compound, space group, functional, result, measured
cubic ZnCd3Te4, "P-43m, no. 215", HSE06, computed least direct gap 1.71 eV; computed band gap with spin-orbit coupling 1.41 eV, -
AlB3N4, P-43m, HSE06, computed least direct gap 4.95 eV, -
monoclinic NiCdMg3Ca2S7, "Pc, no. 7", HSE06, computed least direct gap 2.00 eV, -
tetragonal MgCuLiSiS4, "I-4, no. 82", HSE06, computed least direct gap 3.71 eV, -
tetragonal SnMn4Te2, "I4/mmm, no. 139", HSE06, computed least direct gap 1.18 eV, -
NaMgPS4, I-4, HSE06, computed least direct gap 4.06 eV, -
orthorhombic CuSiO3, "Pbcn, no. 60", r²SCAN+U, computed least direct gap 2.23 eV, "CuSiO3 (dehydrated dioptase, R-3): band gap 3.52 eV (powder, 300 K, UV-VIS reflectance)"
trigonal Ni4BaO8, "P-3m1, no. 164", r²SCAN+U, computed least direct gap 0.25 eV, -
K3Na(SeS)(CO3), P1, HSE06, computed least direct gap 2.92 eV; computed band gap with spin-orbit coupling 2.86 eV, -
tetragonal TaTiAlN4, "P4122, no. 91", r2SCAN, computed least direct gap 0.69 eV, -
Si(BF4)2F2, I-4m2, HSE06, computed least direct gap 10.60 eV, -
Bi3InSe6, P21/m, r²SCAN+rVV10, computed least direct gap 1.32 eV, -
trigonal SnZnCs2, "P3121, no. 152", HSE06, computed least direct gap 1.06 eV; computed band gap with spin-orbit coupling 0.85 eV, -
monoclinic TiRhYO5, "P21/c, no. 14", r²SCAN+rVV10, computed least direct gap 1.76 eV, -
monoclinic Cu2O5S, "C2/c, no. 15", HSE06, computed least direct gap 3.72 eV; density 4.55 g/cm³; energy above competing phases 49 meV/atom, "Cu2O5S (dolerophanite, C2/m): density 4.171 g/cm³ (298 K, X-ray density, X-ray diffraction)"
monoclinic CuLu3O5, "P21/c, no. 14", r2SCAN, computed least direct gap 2.83 eV, -